| Compound | Symmetry | Case | Functional | Remark | Result | lab value |
|---|---|---|---|---|---|---|
| CdZn<sub>2</sub>SSe<sub>2</sub> | I-4m2 | (100) surface plane, t<sub>film</sub> = 4.0 Å | DFT-HSE06 | - | theoretical minimum direct band gap 3.003 eV | - |
| WO<sub>2</sub>Cl<sub>2</sub> | Cc | - | GW (G0W0@r²SCAN) | - | theoretical band-gap energy 4.11 eV | band gap 2.8 eV (UV-vis diffuse reflectance) |
| Li3Ag8 | C2/m | - | DFT-PBEsol | - | theoretical band-gap energy 0.00 eV | - |
| Ca<sub>3</sub>Al<sub>2</sub>O<sub>6</sub> | I4/mmm | sulfur replacing oxygen (S<sub>O</sub>) (next to 1 Al), 1 out of 30 | PBEsol+D3 | doubtful: it includes the strain energy of another functional's geometry | substitution energy E<sub>sub</sub> 3.23 eV | - |